Computed values

formula	symmetry	case	functional	volume [Å³ per atom]	expt.
SnNi2Cu	P4/mmm, no. 123	-	r2SCAN	12.9	SnNi2Cu (Fm-3m): volume = 13.05 Å³/atom (diffraction)
AuKO2	Cmcm, no. 63	-0.75% biaxial strain parallel to (001)	optB88-vdW	18.9	unstrained AuKO2 (Pmmm): volume = 15.75 Å³/atom (diffraction)
BaAgP	P63/mmc	-	PET-OMAD-S (machine-learned potential)	25.2	volume = 25.76 Å³/atom (diffraction)
AgBa2O2F	R-3m, no. 166	-	r2SCAN	22.5	-
MgHgO2	R-3m	at 8 GPa	AM05	12.5	-
BeCdSSe	P3m1, no. 156	-	PET-MAD-S 1.6 (machine-learned potential)	21.1	-
PbSn3Se4	Cmmm	-	r2SCAN	27.8	-
Ca2NiPtGa	Imm2	at 4.5 GPa	MACE-MPA-0 (machine-learned potential)	19.4	-
Ca2SnTe3	Immm	-1% uniaxial strain along [010]	LDA	30.4	-
B3NP2	Imm2	+1.5% uniaxial strain along [010]	PET-MAD-S 1.6 (machine-learned potential)	9.7	-
W5Ta3	Im-3m, no. 229	-	optB86b-vdW	16.5	-
Sr2ZnNBi	P2_1/m, no. 11	-	PET-OMAD-S+D3(BJ) (machine-learned potential)	23.9	-
AgZn3	P-6m2, no. 187	-	r2SCAN+rVV10	14.8	-
CaNiSi2	P63/mmc	-	r2SCAN+rVV10	17.1	-
PdRb2H6	Fm-3m, no. 225	external pressure of 3 GPa	PBEsol+D3(BJ)	13.8	-
Y3Te2Se	P-3m1, no. 164	-	LDA	25.7	-